Calculations on LiScHfCoCu2Al3 in No. 6 with PET-OMat-S (machine-learned potential) yield a Voigt–Reuss–Hill shear modulus of 44.75 GPa, a Hill Young's modulus E_H of 116.1 GPa, a Voigt-Reuss-Hill Poisson ratio ν_VRH of 0.297, a longitudinal sound speed in the polycrystalline material of 5.113 km s⁻¹, a polycrystalline transverse sound velocity of 2.749 km s⁻¹ and a Debye temperature from elastic wave velocities of 366.5 K. Calculations on Ga4TeSe3 in No. 8 with rev-vdW-DF2 yield a harmonic average of the effective mass of holes over crystal directions of 0.182 mₑ. With hybrid DFT (HSE06), we obtain for NaBi2TaO6 in R3 (R3 order with 46% unlike pairs) a volume of 14.8 Å^3/atom. With r2SCAN+rVV10, we obtain for Sn2ZnCdTe4 in No. 156 (-1% biaxial strain in the (0001) plane) (remark: doubtful: the gap is so narrow that the bands may be crossed or inverted) a calculated E_g of 0.12 eV. Calculations on Li2BaPH in No. 63 with DFT (r2SCAN) yield an average electron effective mass of 0.43 mₑ. Calculations on Nb2Ir2GaBi in I-42d with vdW-DF2 yield a harmonic average of the effective mass of holes over crystal directions of 0.527 mₑ. With hybrid DFT (HSE06), we obtain for Ga2B2N3Sb in No. 160 a calculated E_g of 0.00 eV. Calculations on WTeO6 in No. 147 with evGW0@r2SCAN yield a threshold energy for strong absorption (10 per micrometer) of 3.922 eV, a reflectance (589 nm) of 16.70 %, an optical constant n at 589 nm of 2.382, a k (589 nm) of 0.000, an optical constant n at 193 nm of 1.712 and a k (193 nm) of 1.383. Calculations on gallium(II) sulfide in No. 166 (-1.2% uniaxial strain along [11-20]) with TASK yield a calculated direct gap E_g,dir of 3.144 eV. In experiments on GaS (3-layer polytype, R-3m), the band gap is 2.55 eV (film, room-temperature photoluminescence). With DFT (PBEsol), we obtain for ZnY2GeN4 in No. 121 a volume of 14.5 Å^3/atom. Calculations on an isolated sheet of MgGe12 with DFT (PBEsol) yield a formation energy per atom of 0.60 eV atom⁻¹. With AM05, we obtain for CaPt2ZnGe in No. 129 (on the lattice of CaPt2ZnSi) an electronic DOS in a window of about ±0.2 eV centered on the Fermi energy of 0.481 states/eV per atom.